Within r2SCAN, Li3CaCd6 (P6/mmm) (spin-paired calculation) is found to have a computed band gap of 0.00 eV.
γ-MnO2 (C2/m) (compare: elements) was studied in PBEsol, where its volume in PBEsol equals 9.47 Å³ per atom, its formation energy in PBEsol equals -1.725 eV per atom and its largest moment on an atom in PBEsol equals 2.28 μB. When it is measured, the volume is 9.73 Å³/atom (diffraction). When MnO2 (P42/mnm) is measured, the formation enthalpy is -521.3 kJ/mol (powder, 298.15 K, solid-state cell emf).
Within r2SCAN+U, Sr4Co3IrO12 (P1) is found to have a volume of 12.0 Å³/atom.
Within r2SCAN+U, Li2VO2(PO4) (Pna2_1) is found to have an oxidation limit against Li of 4.15 V, a capacity for Li of the first step of oxidation of 279 mAh/g and a capacity for Li of the first step of reduction of 47 mAh/g.
a La3InB(110) slab (Pm-3m) was studied in r2SCAN, where its work function equals 2.27 eV.
Within r2SCAN+rVV10, CoO2 (Pnma) is found to have a volume of 8.9 Å³/atom. Measurements on CoO2 (Cm) find a volume of 10.12 Å³/atom (diffraction).
Within r2SCAN+rVV10, Cs3LaBi2 (Ibam) is found to have a computed band gap of 0.94 eV.
U2CoSb4 (P-4m2) was studied in r2SCAN+rVV10, where its density equals 9.86 g/cm³, its energy above competing phases equals -12 meV/atom, its cohesive energy equals 4.51 eV/atom and its states at Fermi level equals 0.76 per eV per atom.
Ca2AuC2 (C2/m) was studied in PBE, where its computed band gap equals 0.00 eV.
K2SbCl6 (P-1) was studied in HSEsol, where its computed least direct gap equals 1.22 eV, its computed band gap with spin-orbit coupling equals 1.08 eV, its density equals 2.54 g/cm³ and its energy above competing phases equals 13 meV/atom.
Rb3Co4O8 (P-4) was studied in r2SCAN+U, where its volume equals 17.4 Å³/atom.
Within r2SCAN, CaLu2HfO6 (Pmn2_1) (spin-paired calculation) is found to have a volume of 11.8 Å³/atom.
Within r2SCAN, VOF2 (Fdd2) is found to have a largest atomic moment of 0.73 μB, a magnetisation of 0.18 T and a lead of parallel spins over the best other order of 2 meV per magnetic atom.
Na2Ta3W6H11 (Imm2) was studied in r2SCAN, where its formation energy equals -0.12 eV/atom.
Fe4O5 (Cmcm) (transition: Néel) was studied in r2SCAN+U fit to orders, where its Curie-Weiss temperature by the fit to orders equals -368 K.
SnP4F2 (Pm) was studied in optB86b-vdW, where its density equals 3.51 g/cm³.
ZrCuGe (Pnma) was studied in r2SCAN, where its volume equals 16.1 Å³/atom.
zinc-blende CdTe (F-43m) was studied in HSE06, where its magnetic moment equals 0.00 μB/atom.
TaON (I41md) was studied in HSE06, where its computed least direct gap equals 3.07 eV. As measured, TaON (C2/m) has a smallest direct gap of 2.59 eV (powder, optical).
Cu4IBr2Cl (P-42m) was studied in r2SCAN+rVV10, where its density equals 5.34 g/cm³ and its cohesive energy equals 3.11 eV/atom.
Within r2SCAN+U, MnO (Cccm) is found to have a density of 4.83 g/cm³. When MnO (rocksalt, Fm-3m) is measured, the density is 5.45 g/cm³.
Within r2SCAN+rVV10, RbUF6 (Cmme) is found to have a formation energy of -3.72 eV/atom. Measurements on RbUF6 (C2/m) find a formation enthalpy of -2720 kJ/mol, or -3.53 eV/atom (298.15 K, solution calorimetry).
Hf3Cu10Al3 (Pm-3m) was studied in r2SCAN, where its volume equals 14.0 Å³/atom.
Ca2Y2Te5 (P-3m1) was studied in r2SCAN+rVV10, where its volume equals 33.4 Å³/atom.
Within r2SCAN+U, Fe2O3 (Cm) is found to have a volume of 11.2 Å³/atom. Experimentally, Fe2O3 (R-3c) has a volume of 10.09 Å³/atom (diffraction).
Fe2CrSbO6 (P1) was studied in r2SCAN+U, where its volume equals 11.0 Å³/atom.
(H2SO4)2(N3S4)(HSO4) (P1) was studied in r2SCAN+D4, where its formation energy equals -0.79 eV/atom.
HgGaBS4 (I-4) was studied in r2SCAN+rVV10, where its density equals 5.06 g/cm³, its energy above competing phases equals 11 meV/atom and its cohesive energy equals 3.73 eV/atom.
LiCoF4 (P2_1/c) was studied in r2SCAN+U, where its density equals 3.87 g/cm³ and its energy above competing phases equals 42 meV/atom.
Within G0W0 from r2SCAN, before the exciton, elpasolite K2NaAlF6 is found to have a computed band gap by G0W0, before the exciton of 12.38 eV.
KLi2P (Pmmn) was studied in PBE, where its formation energy equals -0.57 eV/atom.
Within PBE, W2Ni3Os3 (Pmn2_1) is found to have a magnetic moment of 0.00 μB/atom.